Simulation summary

Compound; Space group; Case; Functional; Remark; Maximum zone-center phonon frequency (no LO-TO splitting) [cm^-1]; experiment
GaZnAu2Pb; P3m1; -; DFT-PBEsol; without LO-TO splitting; 159; -
Ag5Fe4; I4/mmm; -; DFT-PBEsol; without LO-TO splitting; 270; -
Co2BaF6; P-31m; under uniaxial strain of +2.4% in the [11-20] direction, other dimensions fixed; DFT-r2SCAN; without LO-TO splitting; 437; -
V2TaC2; R-3m; -; MACE-MPA-0 (machine-learned potential); without LO-TO splitting; 529; -
InGaPBi; Cc; -; MACE-MPA-0 (machine-learned potential); without LO-TO splitting; 299; -
CsYSe2; R-3m; -; DFT-PBEsol; without LO-TO splitting; 203; -
ordered Cd0.5Zn0.5Se0.5Te0.5; P3m1; -; PET-MAD-S 1.6 (machine-learned potential); without LO-TO splitting; 219; -
CuPt6Mg; Fm-3m; -; SG4; without LO-TO splitting; 304; -
alpha-CO; P213; at 1 GPa; HSE06+D3; without LO-TO splitting; 2239; CO (P213) at ambient pressure: highest zone-centre phonon = 2139 cm⁻¹ (Raman scattering)
V2CN; P3m1; on the lattice of Ta2CN; DFT-PBEsol; without LO-TO splitting; 444; -
RuHfI6; P-31m; biaxially strained by +0.75% in the (0001) plane; DFT (LDA); without LO-TO splitting; 214; -
GaPtTi; P6_3/mmc; -; DFT-HSE06; without LO-TO splitting; 285; -
Zr3Sc; P4/mmm; lattice parameters set to YZr3 values; DFT-PBEsol; without LO-TO splitting; 154; -
BiIn2SbSe4; P2/m; -; PET-OMAD-S (machine-learned potential); without LO-TO splitting; 149; -
PbO2; I4_1/amd; biaxially strained by +3% in the (100) plane; PET-MAD-S 1.6 (machine-learned potential); without LO-TO splitting; 654; unstrained PbO2 (P42/mnm): highest zone-centre phonon = 653 cm⁻¹ (Raman)
MgCd5Te6; C222; +1.5% shear strain between [010] and [001]; DFT-PBEsol; without LO-TO splitting; 248; -
ordered Ga0.8Al0.2P0.8As0.2; Imm2; -; MACE-MPA-0 (machine-learned potential); without LO-TO splitting; 423; -
alpha-Sr2VO4; I4/mmm; +2.4% biaxial strain in the (100) plane, other dimensions held; MACE-MPA-0 (machine-learned potential); without LO-TO splitting; 437; unstrained Sr2VO4 (tetragonal K2NiF4-type, I4/mmm): highest zone-centre phonon = 612 cm⁻¹ (ceramic, 13 K, infrared reflectivity)
TiMn2CdO6; R3; lattice parameters set to CdMn2SnO6 values; MACE-MPA-0 (machine-learned potential); without LO-TO splitting; 579; -
InGa3P3Sb; R3m; +1% biaxial strain in the (0001) plane, other dimensions held; DFT-r2SCAN; without LO-TO splitting; 359; -
Sr2AsBr; R-3m; -; WC; without LO-TO splitting; 160; -
YHOSe; P21/m; -; MACE-MPA-0+D3(BJ) (machine-learned potential); without LO-TO splitting; 3351; -
ordered CdSe0.6Te0.4; Imm2; biaxially strained by -1.6% in the (010) plane; PET-OMAD-S+D3(BJ) (machine-learned potential); without LO-TO splitting; 204; -
antiperovskite Sr3PbO; Pm-3m; +2% biaxial strain in the (110) plane; DFT-r2SCAN; without LO-TO splitting; 239; -
SnTiSe4; P-3m1; -; r²SCAN+D3(BJ); without LO-TO splitting; 279; -
Mn2CoGa; F-43m; +2.4% biaxial strain in the (001) plane; DFT-HSE06; without LO-TO splitting; 247; -
AgInTe2; I-42d; -0.8% biaxial strain in the (100) plane; DFT-HSE06; without LO-TO splitting; 167; unstrained AgInTe2 (I-42d): highest zone-centre phonon = 168 cm⁻¹ (far-infrared reflectivity)
SnGeO4; Pmmm; -; HISS; without LO-TO splitting; 914; -
ScLaO2Te; I4mm; -; DFT (LDA); without LO-TO splitting; 486; -
AuNa4Br2Cl; P2/m; -; PET-OMAD-S (machine-learned potential); without LO-TO splitting; 211; -
Mo2Ta2CN; P-3m1; -; DFT-PBEsol; without LO-TO splitting; 686; -
PdKNaH2; I4mm; -; PET-OMAD-S (machine-learned potential); without LO-TO splitting; 1689; -